First-principles data

When HfNi4Cd (F-43m, No. 216) is calculated with DFT (r2SCAN), the Poisson's ratio (Hill) is 0.304, the longitudinal wave velocity of the polycrystalline aggregate is 5.184 km/s, the vt (polycrystal) is 2.751 km/s and the elastic Debye temperature θD is 387.9 K. We ran HSE06+D3(BJ) on C4H10N2O4 (Pccn, No. 56) (+1% equibiaxial strain in (010)) and found that its calculated minimum direct energy gap is 7.008 eV. When potassium tribromide (R-3m, No. 166) is calculated with DFT (r2SCAN), the c11 is 8.26 GPa, the c12 is 7.30 GPa, the c13 is 9.18 GPa, the c33 is 23.90 GPa and the c44 is 0.02 GPa. We ran DFT-LDA on UCo2Ni2In (P-4m2, No. 115) (remark: doubtful: it includes the strain energy of another functional's geometry) and found that its relative energy E_rel (reference: Imm2 ordering) is -3.273 meV atom⁻¹. When Pu4YCo3 (I4/mcm, No. 140) is calculated with DFT (r2SCAN) (remark: doubtful; without LO-TO splitting), the top zone-centre optical mode is 229 cm^-1. In the lab, NaO4Cl (Cmcm) shows a volume of 13.58 Å³/atom (diffraction). We ran DFT (PBEsol) on NaO4Cl (P4_2/nmc, No. 137) and found that its cell volume per atom is 14 Å^3/atom. When delafossite LaCuO2 (under biaxial strain of +1.6% in the (10-10) plane, other dimensions fixed) is calculated with DD-r2SCANH+SOC, the calculated minimum direct energy gap is 4.605 eV. When URuB4 (Cmmm) (+2% uniaxial strain along [001]) is calculated with MACE-MPA-0 (machine-learned potential), the strain energy is 4.505 meV atom⁻¹ and the uniaxial tensile stress (negative in compression) is 7.582 GPa. We ran BEEF-vdW on Pb4Sn3Te7 (R3m, No. 160) and found that its calculated minimum direct energy gap is 0.521 eV. As measured, unstrained TaSe2 (P63/mmc) has a volume of 21.58 Å³/atom (diffraction). We ran HSE06+D3(BJ) on 2H-tantalum(IV) selenide (uniaxial strain ∥ [1-100]: -2.4%) and found that its cell volume per atom is 20 Å^3/atom. When Co2PdFe4 (I4mm) (-1.6% biaxial strain in the (110) plane) is calculated with DFT (PBEsol), the density of electronic states g(E) within roughly 0.2 eV on either side of the Fermi level is 0.771 states/eV per atom, the spin polarization near the Fermi level is -17.74 %, the highest spin moment of any atom is 2.733 μ_B, the strain energy is 7.128 meV atom⁻¹ and the mean biaxial stress (tension positive) is -6.256 GPa. When Fe3Ni (Cmmm) is calculated with EAM (force field) (remark: doubtful: it relaxed to a cell whose proportions differ from the given one's by over 8%), the elastic Debye temperature θD is 405.2 K. When Ag2CoAu9 (C2/m, No. 12) is calculated with DFT (PBEsol), the crystal density is 17.20 g/cm³, the mean nearest-neighbour distance is 2.812 angstrom, the lattice parameter a is 13.93 angstrom, the lattice parameter b is 5.738 angstrom, the c lattice constant is 4.943 angstrom and the β angle of the conventional unit cell is 90.06 deg. When Cu2FeAlO4 (P-3m1) (+3% biaxial strain in the (10-10) plane) is calculated with DFT (r2SCAN), the highest spin moment of any atom is 4.062 μ_B. When Hf2Co2Ag (P4/mbm, No. 127) is calculated with PET-OMat-S (machine-learned potential), the min. optical phonon freq. at Γ (imag. as negative) is 65.71 cm^-1. We ran DFT (PBEsol) on CoAu5In2Bi2 (P3m1, No. 156) and found that its formation energy from the elements is 0.0 eV atom⁻¹. When Hf5Co (Cmmm, No. 65) is calculated with DFT (r2SCAN), the cell volume per atom is 20 Å^3/atom. Experiment gives unstrained CrB2 (hexagonal C32 (AlB2-type), P6/mmm) an ordered moment of 0.5 μB (single crystal, for Cr, neutron scattering). We ran LAK on AlB2-type CrB2 (P6/mmm) (-0.5% uniaxial strain along [0001]) and found that its density of electronic states g(E) within roughly 0.4 eV on either side of the Fermi level is 0.439 states/eV per atom and its highest spin moment of any atom is 2.217 μ_B. We ran SevenNet-0 (machine-learned potential) on La2Y3LuO9 (P3m1, No. 156) and found that its formation energy from the elements is -3.5 eV atom⁻¹. When Mn2Ni2Au (P4/mbm, No. 127) (in the Ti2Ni2Au lattice) is calculated with DFT (r2SCAN), the calculated band gap is 0.0 eV. When Ta7Ni (I4/mmm) (at 4.5 GPa) is calculated with LAK, the density of electronic states g(E) within roughly 0.2 eV on either side of the Fermi level is 0.675 states/eV per atom. We ran vdW-DF-cx on ordered Cs0.75Na0.25Te (Immm, No. 71) (remark: doubtful: the gap is so narrow that the bands may be inverted) and found that its average electron effective mass is 0.28 m0. When TaCoSi (Cmcm, No. 63) is calculated with DFT (r2SCAN), the cell volume per atom is 13 Å^3/atom. We ran PET-MAD-S 1.6 (machine-learned potential) on Ca2AlNS2 (Cmc2_1, No. 36) and found that its min. optical phonon freq. at Γ (imag. as negative) is 103.0 cm^-1.